With hybrid DFT (HSE06), we obtain for tetragonal LiO [P42/mnm] a volume of 9.7 Å³ per atom. Measurements on LiO (P63/mmc) find a volume of 8.47 Å³/atom (diffraction).
With HSE06+D3(BJ), we obtain for AuF2 [Cmce] a volume of 16.2 Å³ per atom.
With vdW-DF2, we obtain for monoclinic ordered PbSnSe1.5Te0.5 [Cm] a volume of 34.5 Å³ per atom.
Calculations on tetragonal BaAl2GaSi [I4mm] with rev-vdW-DF2 yield a volume of 22.1 Å³ per atom.
With PET-OMAD-S (machine-learned potential), we obtain for Mg2Pb3S4Se [R3m] a volume of 29.4 Å³ per atom.
With MACE-MPA-0+D3(BJ) (machine-learned potential), we obtain for tetragonal SnTiO3 a volume of 14.1 Å³ per atom.
With r2SCAN+rVV10, we obtain for monoclinic ordered CuGaSe1.5S0.5 [C2] (pressurized to 1 GPa) a volume of 20.4 Å³ per atom.
With HSEsol, we obtain for trigonal ordered Hg0.25Cd0.75S0.5Te0.5 [P3m1] a volume of 29.1 Å³ per atom.
With DFT (r2SCAN), we obtain for Ti5MoCo4 [P4/mmm] (+0.75% biaxial strain in the (110) plane) a volume of 13.5 Å³ per atom.
With DFT (r2SCAN), we obtain for rhombohedral BaLaTe2 [R-3m] ((0001) in-plane biaxial strain of +2%) a volume of 39.0 Å³ per atom.
With r2SCAN+SOC, we obtain for tetragonal Mg2ScPd3 [P4/mmm] a volume of 16.5 Å³ per atom.
With DFT (r2SCAN), we obtain for rhombohedral BeHgMg2Te4 [R3m] a volume of 31.3 Å³ per atom.
Calculations on omega-phase Ti (+0.75% uniaxial strain parallel to [0001]) with DFT (LDA) yield a volume of 16.0 Å³ per atom. In the lab, unstrained Ti (P63/mmc) shows a volume of 17.66 Å³/atom (diffraction).
Calculations on monoclinic Si6CSn5 [C2] with DFT (r2SCAN) yield a volume of 23.4 Å³ per atom.
With hybrid DFT (HSE06), we obtain for rhombohedral Ga3Al2N3As2 [R3m] a volume of 15.1 Å³ per atom.
Calculations on orthorhombic Ca2Co4B4ON [Cmmm] (-1.2% uniaxial strain parallel to [100]) with r2SCAN+rVV10 yield a volume of 10.1 Å³ per atom.
With hybrid DFT (HSE06), we obtain for Sn2Zn2Se3Te [C2] (remark: doubtful: it relaxed to a cell whose proportions differ from the given one's by over 8%) a volume of 27.9 Å³ per atom.
Calculations on hexagonal SrCdSn [P63mc] with vdW-DF-cx yield a volume of 28.2 Å³ per atom.
Calculations on RhCu [P4/nmm] with LAK yield a volume of 13.5 Å³ per atom.
With hybrid DFT (HSE06), we obtain for monoclinic ordered Ga0.5Al1.5NAs [Cm] a volume of 15.7 Å³ per atom.
With HISS, we obtain for tetragonal Ag2HgI4 [I-42m] a volume of 39.3 Å³ per atom. In experiments on Ag2HgI4 (I-4), the volume is 36.01 Å³/atom (diffraction).
Calculations on orthorhombic La3GeS2 [Immm] with PET-OMAD-S (machine-learned potential) yield a volume of 26.5 Å³ per atom.
With OFR2, we obtain for full-Heusler NbFe2Al [Fm-3m] (-2% biaxial strain in the (110) plane) a volume of 12.2 Å³ per atom.
With PET-OMat-S (machine-learned potential), we obtain for rhombohedral Lu2RuNi3 [R-3m] a volume of 15.3 Å³ per atom.